compound & space group & system & functional & remark & calculated band gap [eV] & experiment \\
\hline
BeRb$_{2}$Cs$_{2}$AsP & R3m & +0.75% (0001) biaxial strain & r2SCAN+D3(BJ)-ATM & - & 1.18 & - \\
K2SeSO8 & P1 & - & hybrid DFT (HSE06) & doubtful: it relaxed to a cell whose proportions differ from the given one's by over 8% & 6.00 & - \\
PbLi$_{2}$GeS$_{4}$ & I$\bar{4}$2m & +2.4% strain applied along the [001] axis & DD-r2SCANH & - & 3.41 & unstrained PbLi2GeS4 (I-42m): band gap = 2.41 eV \\
AuKRbAs & Ama2 & - & optB88-vdW & - & 1.07 & - \\
SrAl2P2 & P63/mmc & - & optPBE-vdW & - & 0.34 & - \\
Al$_{4}$InP$_{5}$ & R3m & (0001)-plane biaxial strain: +1%, cell clamped out of plane & hybrid DFT (HSE06) & - & 1.90 & - \\
PdAuNiIn & Pmmm & - & hybrid DFT (HSE06) & - & 0.00 & - \\
MgGeN$_{2}$ (magnesium germanium nitride) & I$\bar{4}$2d & - & DFT-PBEsol & - & 2.60 & MgGeN2 (Pna21): band gap = 4.28 eV (film, optical transmittance) \\